According to GGA-PBE, LaHfFe4Si4 [C2/m, #12] has a mean distance from the Hf site to its 16 nearest neighbours of 3.048 Å.
At the r²SCAN level, Hf3TaTi2N6 [C2/m, #12] (-4.5% biaxial strain in the (001) plane, other dimensions held) shows a density of states within about 0.4 eV of the Fermi level of 0.354 states/eV per atom, an energy relative to the unstrained cell of 114.1 meV/atom and a mean in-plane stress, positive in tension of -41.92 GPa.
At the GFN1-xTB (tight binding) level, ordered Si0.5Ge0.5 [R3m, #160] (+2.4% biaxial strain in the (0001) plane, other dimensions held) (remark: without LO-TO splitting) shows a highest zone-center phonon of 362 cm-1. Measurements on Si0.5Ge0.5 (diamond-type random alloy, Fd-3m) find a highest zone-centre phonon of 490 cm⁻¹ (film, 300 K, Raman scattering).
At the r²SCAN level, a free-standing 2D crystal of SnSSe (+2.4% uniaxial strain along a shortest lattice vector, other dimensions held) shows a mean distance to the nearest neighbour of 2.622 Å, a height between the outermost atoms of 3.006 Å, a shortest distance from S to its first shell of neighbours of 2.590 Å and a longest distance from S to its first shell of neighbours of 2.630 Å.
At the B3LYP level, Zr2GeSiO8 [Cmm2, #35] shows a computed smallest direct gap of 4.611 eV.
According to GGA-PBE, In4SbBi3 [Amm2, #38] (+0.8% uniaxial strain along [010]) has a density of states within about 0.2 eV of the Fermi level of 0.293 states/eV per atom.
According to GGA-PBE, Fe2Co2Ni [R3m, #160] (-3% biaxial strain in the (0001) plane) has a strain normal to the (0001) plane of 1.606 %.
According to MACE-MPA-0 (machine-learned potential), AgInSb2 [P-6m2] has a shear modulus (Hill average) of 8.46 GPa, a Young's modulus (Hill average) of 24.05 GPa, an elastic constant C11 of 56.56 GPa, an elastic constant C12 of 46.98 GPa, an elastic constant C13 of 46.38 GPa and an elastic constant C33 of 74.91 GPa.
According to optB88-vdW, HgBr [I4/mmm] (-1.6% uniaxial strain along [100]) has an electron effective mass of 0.34 m_e.
At the LDA level, AlB3N4 [P-6m2, #187] (at 2 GPa) shows a hole mass (harmonic mean over directions) of 1.217 m_e.
According to GGA-PBE, ordered Cd0.5Zn0.5S [P3m1, #156] (+1% uniaxial strain along [11-20]) has a lattice constant a of 4.004 Å, a lattice constant c of 6.616 Å, a density of 4.343 g/cm³, a mean distance to the nearest neighbour of 2.411 Å, a shortest distance from Zn to its first shell of neighbours of 2.351 Å and a longest distance from Zn to its first shell of neighbours of 2.431 Å.
According to PET-MAD-S 1.6 (machine-learned potential), LiAgF2 [Cm] has a bulk modulus of 65 GPa.
At the LDA level, Mn2SbBr [R3m] shows a volume of 21 Å³/atom.
At the PBEsol+D3(BJ) level, NaCl-type lithium hydride shows a mean electronic relative permittivity of 4.872, a long-wavelength refractive index (mean over directions) of 2.207 and a birefringence (extraordinary less ordinary index) of 0.000. Experiment gives it an electronic permittivity of 3.61 and a refractive index of 1.9 (prism indices at 436-589 nm extrapolated to infinite wavelength).
At the LDA level, InGa2PBi2 [I-4m2, #119] (+3% biaxial strain in the (001) plane) shows a computed band gap of 0.0 eV.
According to GGA-PBEsol, Y2InGaO6 [P-6m2, #187] (-2% biaxial strain in the (0001) plane) has an electron effective mass of 0.38 m_e.
At the LDA level, AgBiBr4 [P2/m, #10] (at 1 GPa) shows a computed band gap of 1.2 eV.
According to HSE06@PBE, NaNbN2 [R-3m, #166] (+3% biaxial strain in the (0001) plane) has a computed band gap of 2.2 eV.
At the GGA-PBEsol level, Nb2AuCuSi4 [P-4m2, #115] shows a formation energy of -0.5 eV/atom.
According to GLLB-SC, ordered Ga0.5Al0.5N [R3m, #160] (+4.5% shear strain between [11-20] and [1-100]) has a computed band gap of 4.1 eV.
According to GGA-PBE, SrGeTeS6 [P-31m, #162] has an energy relative to the P312 order of 58.73 meV/atom.
According to PET-OMat-S (machine-learned potential), HfWO4 [P4/mmm, #123] has a bulk modulus of 250 GPa.
According to PET-OMat-S (machine-learned potential), Cr3Fe3Ge2 [Amm2] (+3% shear strain between [100] and [010]) has an energy relative to the unstrained cell of 0.811 meV/atom and a shear stress of 0.699 GPa.
According to GW (G0W0 from PBE), B8 magnesium telluride (-2% biaxial strain in the (10-10) plane) has a computed band gap of 1.5 eV. As measured, unstrained MgTe (phase not stated) has a band gap of 3.49 eV.
According to r2SCAN+rVV10, yttrium mononitride [F-43m, #216] has a shear modulus (Hill average) of 32.98 GPa, a Young's modulus (Hill average) of 90.65 GPa, an energy relative to the rocksalt structure of 328.6 meV/atom, a Poisson's ratio (Hill average) of 0.374 and a longitudinal speed of sound in a polycrystal of 5.909 km/s.
According to GGA-PBE, ordered Ge0.2Si0.8C [Cm, #8] (+1.5% uniaxial strain along [010]) has a lattice constant a of 10.37 Å, a lattice constant b of 3.176 Å, a lattice constant c of 7.655 Å, a density of 3.720 g/cm³, a mean distance to the nearest neighbour of 1.903 Å and a shortest distance from Si to its first shell of neighbours of 1.886 Å.
At the r²SCAN level, HfZrV2Si4 [Pmm2, #25] (at 2.5 GPa) shows a lattice constant a of 3.536 Å, a lattice constant b of 7.281 Å, a lattice constant c of 4.776 Å, a density of 6.535 g/cm³, a mean distance to the nearest neighbour of 2.521 Å and a shortest distance from Si to its first shell of neighbours of 2.444 Å.
At the GGA-PBEsol level, WGeSi [I4mm, #107] (+2.25% biaxial strain in the (100) plane, other dimensions held) shows a density of states within about 0.2 eV of the Fermi level of 0.221 states/eV per atom, a mean Fermi velocity of 4.569 10⁵ m/s, an energy relative to the unstrained cell of 22.02 meV/atom and a mean in-plane stress, positive in tension of 10.41 GPa.
According to SCAN, hcp rhodium metal has a volume of 14 Å³/atom. Experimentally, Rh (Fm-3m) has a volume of 13.75 Å³/atom (diffraction).
At the SevenNet-0+D3(BJ) (machine-learned potential) level, ScAlN2 [R-3m] shows a lowest optical phonon at the zone centre (negative if imaginary) of 199.9 cm⁻¹.
According to GGA-PBEsol, epsilon-titanium dihydride (-0.5% biaxial strain in the (110) plane) has a density of states within about 0.2 eV of the Fermi level of 0.359 states/eV per atom, a mean Fermi velocity of 2.503 10⁵ m/s, an energy relative to the unstrained cell of 0.078 meV/atom and a mean in-plane stress, positive in tension of -0.491 GPa.
According to PET-OMat-S (machine-learned potential), ZrNb3Si4 [Pmm2, #25] has a volume of 17 Å³/atom.